First-principles data

We ran r2SCAN on CaZrTeO6 [P312] and found that its volume is 13.7 Å³ per atom.

When Cu2GaZr [#225] is calculated with PBEsol, the phonon-limited resistivity at 300 K is 22.2 μΩ cm.

We ran EAM (force field) on Au (gold) [#63] and found that its highest zone-centre vibration of the computed cell is 119.0 cm⁻¹.

We ran r2SCAN on ordered In0.25Al0.75As [#156] and found that its lattice constant a is 4.077 Å, its lattice constant c is 13.45 Å, its density is 4.250 g/cm³ and its mean distance to the nearest neighbour is 2.480 Å.

When AsHgSbSn [#24] (on the lattice of CdSnAsSb) is calculated with AM05, the density of states within about 0.2 eV of the Fermi level is 0.084 states/eV per atom.

We ran r2SCAN on Ga2GeRh2 [#164] and found that its density of states within about 0.2 eV of the Fermi level is 0.463 states/eV per atom, its Drude plasma energy (mean over directions) is 5.782 eV, its Drude plasma energy (in the basal plane) is 6.216 eV, its Drude plasma energy (along c) is 4.798 eV, its resistivity times mean free path, ρλ (mean over directions) is 10.13 10⁻¹⁶ Ω m² and its resistivity times mean free path, ρλ (in the basal plane) is 8.925 10⁻¹⁶ Ω m².

When Cd4SnSiO8 [I-4] is calculated with PBEsol+D3(BJ), the calculated smallest direct gap is 1.029 eV.

We ran HSE06+D3(BJ) on SnPtS2Se2 [C2/m] (+1.6% uniaxial strain along [001], other dimensions held) (remark: without LO-TO splitting) and found that its highest zone-center phonon is 335 cm⁻¹.

When Au2Pt3 [#166] is calculated with BLYP (remark: doubtful: it includes the strain energy of another functional's geometry), the formation energy is 0.12 eV per atom.

We ran PBEsol on Mo3Nb4Ru [#47] (remark: without LO-TO splitting) and found that its highest zone-center phonon is 258 cm⁻¹.

When Ir3Ti4W [#139] is calculated with BLYP, the density of states within about 0.2 eV of the Fermi level is 0.610 states/eV per atom.

We ran OFR2 on HfMnPtRh [#216] and found that its density of states within about 0.2 eV of the Fermi level is 0.731 states/eV per atom, its mean Fermi velocity is 4.791 10⁵ m/s, its spin polarisation near the Fermi level is -14.37 % and its largest spin moment on one atom is 3.962 μB.

When Al5Mo3Ni3Ti [#35] is calculated with PBEsol, the volume is 13.5 Å³ per atom.

We ran PBEsol on Al6MnReRh4 [#139] and found that its energy of mixing from MnRh2Al3 and ReRh2Al3 in the P4/mmm structure is -15.72 meV/atom, its Poisson's ratio (Hill average) is 0.274, its longitudinal speed of sound in a polycrystal is 6.337 km/s, its transverse speed of sound in a polycrystal is 3.535 km/s and its elastic Debye temperature is 495.1 K.

When Si6VWZr [#42] is calculated with LDA, the formation energy is -0.41 eV per atom.

When AgGaSn2 [#123] is calculated with SCAN+rVV10, the calculated band gap is 0.00 eV.

We ran HISS on rutile tin dioxide (-0.75% biaxial strain in the (100) plane) and found that its volume is 11.7 Å³ per atom. In the lab, unstrained SnO2 (P42/mnm) shows a volume of 11.92 Å³/atom (diffraction).

We ran HSE06 on Ag2CaSe2 [#164] (on the lattice of CaAg2Te2) and found that its calculated band gap is 1.26 eV.

We ran PBEsol on RuIn2 [P4/mmm] and found that its formation energy is -0.07 eV per atom.

When GaZnZr4 [#97] is calculated with r2SCAN, the volume is 20.1 Å³ per atom.

We ran optB88-vdW on CaMgSe2 [#123] and found that its electron effective mass is 0.27 electron masses.

When CsF6TlZr [#149] is calculated with vdW-DF3-opt2, the electron effective mass is 1.37 electron masses.

We ran HSE06 on Ti2RhPtZn2 [P-6m2] and found that its calculated band gap is 0.00 eV.

We ran optPBE-vdW on Bi2CdSi [#122] (+2% uniaxial strain along [100]) (remark: without LO-TO splitting) and found that its highest zone-center phonon is 274 cm⁻¹.

When BaKP [#216] is calculated with PBEsol+D3(BJ), the Poisson's ratio (Hill average) is 0.312, the longitudinal speed of sound in a polycrystal is 3.686 km/s, the transverse speed of sound in a polycrystal is 1.927 km/s and the elastic Debye temperature is 197.8 K.

When AgBiSTe [R3m] is calculated with LDA, the formation energy is -0.19 eV per atom.

We ran PBEsol on AgBa2 [#38] and found that its Poisson's ratio (Hill average) is 0.294, its longitudinal speed of sound in a polycrystal is 2.436 km/s, its transverse speed of sound in a polycrystal is 1.316 km/s and its elastic Debye temperature is 123.6 K.

When Sc6CuAuIn4 [I4/mmm] is calculated with HSE12s, the calculated band gap is 0.00 eV.

We ran MACE-MPA-0 (machine-learned potential) on Sr3Ca2Bi2O2 [P-4m2] and found that its bulk modulus is 45 GPa.

We ran PET-OMat-S (machine-learned potential) on Cd2MgSe3 [#164] and found that its volume is 22.8 Å³ per atom.

We ran r2SCAN on ordered In0.25Al0.75P0.25As0.75 [#25] (-1% uniaxial strain along [010]) and found that its energy relative to the unstrained cell is 0.828 meV/atom and its uniaxial stress, positive in tension is -1.133 GPa.

We ran PBEsol on Ge2Rh2Sc [#139] and found that its density of states within about 0.4 eV of the Fermi level is 0.485 states/eV per atom.